{"formula": "LiSiB", "sg": "F-43m", "xc": "AFQMC on the volume (with the RPA's size correction)", "bulk modulus K calculated with AFQMC [GPa]": 122.2, "V0 (AFQMC) [Å^3/atom]": 10.38, "ΔV/V (AFQMC − DFT) [%]": 0.1}
{"formula": "chalcopyrite ZnSiP2", "sg": "I-42d", "xc": "AFQMC on the volume (with the RPA's size correction)", "bulk modulus K calculated with AFQMC [GPa]": 95.5, "V0 (AFQMC) [Å^3/atom]": 18.96, "ΔV/V (AFQMC − DFT) [%]": 1.0, "experimental value": "bulk modulus 97.5 GPa (powder)"}
{"formula": "ZnIn2Se4", "sg": "I-4", "xc": "AFQMC on the volume (with the RPA's size correction)", "bulk modulus K calculated with AFQMC [GPa]": 40.2, "V0 (AFQMC) [Å^3/atom]": 26.61, "ΔV/V (AFQMC − DFT) [%]": -3.1, "experimental value": "volume 26.60 Å³/atom (diffraction)"}
{"formula": "SrAl2Se4", "sg": "Cccm", "xc": "AFQMC on the volume (with the RPA's size correction)", "bulk modulus K calculated with AFQMC [GPa]": 36.2, "V0 (AFQMC) [Å^3/atom]": 26.40, "ΔV/V (AFQMC − DFT) [%]": -2.7}
{"formula": "T2-MgAl2C2", "sg": "P-3m1", "xc": "AFQMC on the volume (with the RPA's size correction)", "bulk modulus K calculated with AFQMC [GPa]": 138, "V0 (AFQMC) [Å^3/atom]": 11.48, "ΔV/V (AFQMC − DFT) [%]": 0.7, "experimental value": "volume 11.49 Å³/atom (298 K, diffraction)"}
{"formula": "Al2CS", "sg": "I-42d", "xc": "AFQMC on the volume (with the RPA's size correction)", "bulk modulus K calculated with AFQMC [GPa]": 118, "V0 (AFQMC) [Å^3/atom]": 15.25, "ΔV/V (AFQMC − DFT) [%]": 0.3}
{"formula": "Na2AgP", "sg": "Cmcm", "xc": "AFQMC on the volume (with the RPA's size correction)", "bulk modulus K calculated with AFQMC [GPa]": 33.8, "V0 (AFQMC) [Å^3/atom]": 21.42, "ΔV/V (AFQMC − DFT) [%]": -0.2}
{"formula": "chalcopyrite MgSnAs2", "xc": "AFQMC on the volume (with the RPA's size correction)", "bulk modulus K calculated with AFQMC [GPa]": 56.1, "V0 (AFQMC) [Å^3/atom]": 27.36, "ΔV/V (AFQMC − DFT) [%]": -1.0}
{"formula": "Ca3SbP", "sg": "Pm-3m", "xc": "AFQMC on the volume (with the RPA's size correction)", "bulk modulus K calculated with AFQMC [GPa]": 41.2, "V0 (AFQMC) [Å^3/atom]": 30.95, "ΔV/V (AFQMC − DFT) [%]": 0.8}
{"formula": "Cu2GaBS4", "sg": "I-4", "xc": "AFQMC on the volume (with the RPA's size correction)", "bulk modulus K calculated with AFQMC [GPa]": 95.2, "V0 (AFQMC) [Å^3/atom]": 16.30, "ΔV/V (AFQMC − DFT) [%]": 1.3}
{"formula": "chalcopyrite-type NaPN2", "xc": "AFQMC on the volume (with the RPA's size correction)", "bulk modulus K calculated with AFQMC [GPa]": 147.6, "V0 (AFQMC) [Å^3/atom]": 10.72, "ΔV/V (AFQMC − DFT) [%]": -0.1, "experimental value": "volume 10.78 Å³/atom (diffraction)"}
{"formula": "CaCd2As2", "sg": "P-3m1", "xc": "AFQMC on the volume (with the RPA's size correction and r²SCAN+rVV10's curve)", "bulk modulus K calculated with AFQMC [GPa]": 60.2, "V0 (AFQMC) [Å^3/atom]": 24.06, "experimental value": "volume 23.99 Å³/atom (diffraction)"}
{"formula": "BaSiF6", "sg": "R-3m", "xc": "AFQMC on the volume (with the RPA's size correction)", "bulk modulus K calculated with AFQMC [GPa]": 61.7, "V0 (AFQMC) [Å^3/atom]": 13.01, "ΔV/V (AFQMC − DFT) [%]": -0.4, "experimental value": "volume 13.08 Å³/atom (diffraction)"}
{"formula": "K2AlH4F", "sg": "P4/mmm", "xc": "AFQMC on the volume (with the RPA's size correction and r²SCAN's curve)", "bulk modulus K calculated with AFQMC [GPa]": 21.8, "V0 (AFQMC) [Å^3/atom]": 15.63}
{"formula": "ScInSe2", "sg": "R-3m", "xc": "AFQMC on the volume (with the RPA's size correction)", "bulk modulus K calculated with AFQMC [GPa]": 52.4, "V0 (AFQMC) [Å^3/atom]": 25.34, "ΔV/V (AFQMC − DFT) [%]": 1.3}
{"formula": "Sr2OsH6", "sg": "Fm-3m", "xc": "AFQMC on the volume (with the RPA's size correction and r²SCAN's curve)", "bulk modulus K calculated with AFQMC [GPa]": 56.1, "V0 (AFQMC) [Å^3/atom]": 11.98}